Calculated properties

formula, space group, case, experimental value, theory, remark, result
Fe5Sn2Si, Cmmm, +3% uniaxial strain along [010], -, r2SCAN, not the ground state; doubtful: it relaxed to a cell whose proportions differ from the given one's by over 8%, cell volume per atom 14.3 A^3/atom
Sc2Se2Te, Immm, -, -, SCAN+rVV10, -, formation energy -1.71 eV per atom
Al2In3N4Sb, R3m, -, -, rSCAN, -, average DOS within approximately ±0.2 eV of the Fermi level 0.110 states/eV per atom
ordered AlAs0.8Sb0.2, R-3m, -, -, PET-OMAD-S (machine-learned potential), without LO-TO splitting, top zone-centre optical mode 300 cm⁻¹
TiPt2Al4 intermetallic, R-3m, -, -, SevenNet-l3i5 (machine-learned potential), -, cell volume per atom 15.9 A^3/atom
Sc3HfAg4 intermetallic, I4/mmm, "I4/mmm-ordered, unlike-pair fraction 50%", -, AM05, -, average DOS within approximately ±0.4 eV of the Fermi level 1.118 states/eV per atom
L12 TiIr3, Pm-3m, at 8 GPa, -, AM05, -, average DOS within approximately ±0.2 eV of the Fermi level 0.667 states/eV per atom; average electron speed at the Fermi level 4.943 10⁵ m/s
zirconium tantalum aluminum carbide Zr3TaAl2C2, P-3m1, -, -, r2SCAN, -, calculated bandgap energy 0.00 eV
In2Al4As3P3, P3m1, -, -, PET-OMAD-S (machine-learned potential), -, cell volume per atom 23.3 A^3/atom
corundum-type gallium oxide, -, +4.5% [11-20]/[1-100] shear strain, "unstrained Ga2O3 (α, corundum, R-3c): band gap 5.1 eV", SCAN, -, calculated bandgap energy 3.29 eV
V3Mo2Cr4 intermetallic, P-3m1, +4.5% [1-100]/[11-20] shear strain, -, EV93, -, average DOS within approximately ±0.2 eV of the Fermi level 0.575 states/eV per atom
rhodium dioxide, R-3m, -, -, r2SCAN+D3(BJ), -, average DOS within approximately ±0.2 eV of the Fermi level 0.928 states/eV per atom; average electron speed at the Fermi level 2.101 10⁵ m/s
lanthanum lead iodide La2PbI2, R-3m, (001)-plane biaxial strain: -1%, -, r2SCAN+rVV10, -, calculated bandgap energy 0.33 eV
TiMn4In intermetallic, F-43m, -, -, PBEsol, -, average DOS within approximately ±0.2 eV of the Fermi level 1.312 states/eV per atom; degree of spin polarisation around E_F 37.73 %; G_VRH 49.18 GPa; VRH Young's modulus 136.6 GPa; stiffness matrix element C11 291.7 GPa; stiffness matrix element C12 162.3 GPa
PbSi4O9, P-6c2, -, -, LAK, -, average electron effective mass 0.96 m0
Ti4NiRh intermetallic, P4/mmm, (001)-plane biaxial strain: -1%, -, r2SCAN, -, strain perpendicular to the (001) plane 1.178 %
strontium magnesium oxide SrMg4O5, C2/m, (001)-plane biaxial strain: +4.5%, -, PBEsol, -, hole eff. mass (directional harmonic avg.) 0.857 m0; E_strained − E_unstrained 24.54 meV per atom; half-trace of the in-plane stress tensor (compression negative) 7.653 GPa
Föppl-structure lithium peroxide, -, -, -, GLLB-SC, -, average electron effective mass 1.02 m0
Mn7Sn intermetallic, I4/mmm, -, -, r2SCAN, not the ground state; doubtful, magnetization M 1.31 Bohr magnetons per atom
CoCeGeH, P4/nmm, (110)-plane biaxial strain: -1.6%, -, r2SCAN, "doubtful: the average over energy may be far from the value at the Fermi level itself, and can even change the other way", average DOS within approximately ±0.2 eV of the Fermi level 0.903 states/eV per atom
calcium hafnium oxide Ca2Hf7O16, R-3, -, volume 12.21 Å³/atom (diffraction), r2SCAN, -, cell volume per atom 12.1 A^3/atom
lanthanum titanium aluminum oxide La3TiAl2O9, P-3m1, -, -, PBEsol, -, average DOS within approximately ±0.4 eV of the Fermi level 0.326 states/eV per atom; degree of spin polarisation around E_F 47.09 %; largest local spin magnetic moment μ_spin 0.584 μB
hafnium tungsten titanium silicide HfWTi2Si4, Pmm2, at p = 3 GPa, -, vdW-DF3-opt2, -, average DOS within approximately ±0.2 eV of the Fermi level 0.476 states/eV per atom
Sb4Ta2O11, P-1, (001)-plane biaxial strain: +3%, -, r2SCANh, -, calculated minimum vertical band gap 3.806 eV
GdIn4 intermetallic, P21/m, -, -, PBEsol, -, crystallographic density D_x 8.367 g/cc; average nearest-neighbor distance ⟨d_NN⟩ 3.181 Å; length of lattice vector a 4.491 Å; b-axis lattice constant 4.535 Å; c-axis length 12.22 Å; cell angle beta (conventional cell) 100.5 degrees
Cd2Hg2S3Se, Pmm2, -, -, CAM-B3LYP, -, calculated minimum vertical band gap 3.546 eV; median energy of optical excitations 8.766 eV
Al3InS4F4, P3m1, -, -, LDA, -, calculated bandgap energy 3.03 eV
C4H8N3O4As, P1, -, -, rev-vdW-DF2, -, calculated minimum vertical band gap 3.485 eV
Co2AuSn intermetallic, P4/mmm, (100)-plane biaxial strain: +1%, -, PET-OMat-S (machine-learned potential), -, lowest ω_opt(Γ) (< 0 if imaginary) 82.85 cm⁻¹
Hf3Mn2Pd intermetallic, P4/mmm, -, -, SCAN+rVV10, -, average DOS within approximately ±0.2 eV of the Fermi level 0.271 states/eV per atom
CBrN, P4/nmm, -, -, DSH, -, calculated minimum vertical band gap 9.132 eV
Sb3S4, P63/m, -, -, HSE06, -, formation energy 0.01 eV per atom